DFT results

We ran GGA-PBEsol on As2Mg3 in Pn-3m and found that its mean atomic volume is 23.4 Å3/atom. Experiment gives As2Mg3 (Pn-3m) a volume of 22.70 Å³/atom (diffraction).
When CdCe2PbPt2 in Cm (biaxially strained by +1.5% in the (001) plane) is calculated with MACE-MPA-0 (machine-learned potential), the mean atomic volume is 25.2 Å3/atom.
When In8P5As3 in Pm is calculated with PET-OMat-S (machine-learned potential), the mean atomic volume is 27.6 Å3/atom.
When HfO8Zr3 in Amm2 (biaxially strained by +0.75% in the (001) plane) is calculated with GGA-PBEsol, the mean atomic volume is 11.2 Å3/atom.
We ran PET-MAD-S 1.6 (machine-learned potential) on P2S6Ti in Fdd2 and found that its mean atomic volume is 26.1 Å3/atom. In experiments on it, the volume is 24.13 Å³/atom (diffraction).
We ran SevenNet-l3i5 (machine-learned potential) on CrTiHfN3 in P3m1 (+2.4% uniaxial strain along [0001]) and found that its mean atomic volume is 10.1 Å3/atom.
When InN2Y in P21/m (biaxially strained by +1.5% in the (010) plane) is calculated with GGA-PBEsol, the mean atomic volume is 13.8 Å3/atom.
When Sn3GeO8 in Immm (+0.5% biaxial strain in the (100) plane) is calculated with GGA-PBEsol, the mean atomic volume is 11.6 Å3/atom.
We ran SevenNet-l3i5 (machine-learned potential) on AlAsN2 in P3m1 (remark: doubtful: it relaxed to a cell whose proportions differ from the given one's by over 8%) and found that its mean atomic volume is 12.8 Å3/atom.
When MoO9W2 in P-3m1 ([0001] axis strained uniaxially by +1.6%) is calculated with GGA-PBEsol, the mean atomic volume is 13.8 Å3/atom.
When SrPbBi4O8 in Amm2 is calculated with GGA-PBE, the mean atomic volume is 17.2 Å3/atom.
When YSbTe4 in P-6m2 (at 4.5 GPa) is calculated with GGA-PBEsol, the mean atomic volume is 29.2 Å3/atom.
When zinc-blende HfN (biaxially strained by +1.2% in the (001) plane) is calculated with GGA-PBEsol, the mean atomic volume is 14.6 Å3/atom. As measured, unstrained HfN (Fm-3m) has a volume of 11.53 Å³/atom (diffraction).
When C5Hf2Ta3 in R-3m is calculated with PET-OMat-S (machine-learned potential), the mean atomic volume is 11.7 Å3/atom.
When Ga2Ni3Sn2 in Cm is calculated with MACE-MPA-0 (machine-learned potential), the mean atomic volume is 16.5 Å3/atom.
We ran SevenNet-0+D3(BJ) (machine-learned potential) on CsKMgSe2 in P-4m2 (external pressure of 1.5 GPa) and found that its mean atomic volume is 32.8 Å3/atom.
We ran PBE+U on O6SnSrZr2 in P4/mmm and found that its mean atomic volume is 14.5 Å3/atom.
When PdTi austenite is calculated with GGA-PBE, the mean atomic volume is 16.0 Å3/atom. Experimentally, PdTi (Pm-3m) has a volume of 16.08 Å³/atom (diffraction).
When Co5MnNi4 in P3m1 ([1-100] axis strained uniaxially by +3%) is calculated with GGA-PBEsol, the mean atomic volume is 10.5 Å3/atom.
We ran PET-OMat-S (machine-learned potential) on CdO2Zn in Cm (starting from monoclinic Cm structure 2) and found that its mean atomic volume is 14.6 Å3/atom.
We ran GGA-PBEsol on GaInN4Sc2 in P4/mmm and found that its mean atomic volume is 11.2 Å3/atom.
When Ba2CaO9Sn3 in Cmmm is calculated with GGA-PBEsol, the mean atomic volume is 13.7 Å3/atom.
We ran GGA-PBE on BBaHSi in P3m1 and found that its mean atomic volume is 16.2 Å3/atom.
When L10 FePt in P4/mmm (biaxially strained by +0.5% in the (001) plane) is calculated with SCAN, the mean atomic volume is 13.5 Å3/atom. Measurements on unstrained FePt (P4/mmm) find a volume of 13.80 Å³/atom (diffraction).